1. ZnSiAs2 (R3m), Sb substituting for Zn, 1 in 7: DFT (r2SCAN) (remark: doubtful: it includes the strain energy of another functional's geometry) substitution energy 2.29 eV
2. Mn3Si (Fm-3m), (110) surface, 8.0 Å film: DFT (PBE) net moment 0.93 μB/atom
3. CrF3 (R-3c): AM05 largest spin moment on one atom 2.755 μB; vs expt.: ordered moment = 3 μB (rhombohedral VF3 type, for Cr, neutron diffraction)
4. cesium peroxide (Immm, No. 71): HSE06@PBE computed smallest direct gap 3.433 eV
5. CoAgAl2(1 1 0) surface (P4/mmm, No. 123), 8.1 Å slab: DFT (PBEsol) density of states within about 0.2 eV of the Fermi level 0.503 states/eV per atom, largest spin moment on one atom 0.076 μB
6. rock-salt AgCl (Fm-3m), (001) surface, 22.2 Å film: DFT-LDA (remark: doubtful: it includes the strain energy of another functional's geometry) surface energy 0.45 J/m2
7. PtTe (R-3m, No. 166), sheet, 1L: PET-OMAD-S (machine-learned potential) (remark: doubtful: it includes the strain energy of another functional's geometry) energy of formation -0.19 eV/atom
8. CrB-type ZrNi(0 1 0) surface, 9.9 Å slab: DFT (PBE) (remark: doubtful: it includes the strain energy of another functional's geometry) surface energy 1.55 J/m2
9. Sc3AlN4 (C2/m): DFT (r2SCAN) volume 10.7 Å³/atom
10. AlBNP(11-20) surface (P3m1, No. 156), 6.3 Å slab: DFT (PBE) ionization energy 5.29 eV
11. ordered Si0.5Ge0.5 (Fm-3m, No. 225): GFN1-xTB (tight binding) volume 18.4 Å³/atom
12. EuCd2As2 (P-3m1): DFT (r2SCAN) net moment 1.40 μB/atom; vs expt.: saturation moment per atom = 1.42 μB (trigonal layered, in a saturating field, 2 K, SQUID magnetisation)
13. rocksalt lead telluride: DFT (PBEsol) volume 33.4 Å³/atom; vs expt.: volume = 33.60 Å³/atom (diffraction)
14. LaY2NbO7 (Cmcm, No. 63): DFT (PBE) hole mass (harmonic mean over directions) 1.939 m_e
15. alpha-lithium gallate(11-20) surface, 8.7 Å slab: HSE06@PBE ionization energy 7.28 eV
16. alpha-tungsten trioxide (P4/nmm, No. 129), neutral Cu_i, oxygen-rich, 32 atoms/cell: DFT (PBE) (remark: doubtful: it includes the strain energy of another functional's geometry) defect formation energy 1.57 eV
17. Co (Fm-3m), (110) surface, 8.6 Å film: revPBE net moment 1.70 μB/atom
18. TiV2MoO10 (P4mm, No. 99): DFT (PBE) (remark: doubtful) static permittivity 22.7
19. pyrite-type ruthenium ditelluride: DFT (PBEsol) (remark: doubtful: it includes the strain energy of another functional's geometry) energy of formation -0.36 eV/atom; vs expt.: formation enthalpy = -179 kJ/mol (pyrite type, 298 K)
20. cubic zinc sulfide(1 1 0) surface, 7.7 Å slab: HSE06@PBE ionization energy 6.93 eV; vs expt.: ionisation energy = 7.5 eV ((110) face, photoemission)
21. In5GaSb3As3 (Cm, No. 8): TPSS volume 31.4 Å³/atom
22. GeSiCSn(11-20) surface (R3m, No. 160), 7.5 Å slab: DFT (PBEsol) ionization energy 4.47 eV
23. C54 titanium digermanide(0 1 0) surface, 8.7 Å slab: PBE+rVV10L (remark: doubtful: it includes the strain energy of another functional's geometry) surface energy 1.54 J/m2
24. LiCrSSe(11-20) surface (R3m, No. 160), 3.6 Å slab: vdW-DF-cx largest spin moment on one atom 2.916 μB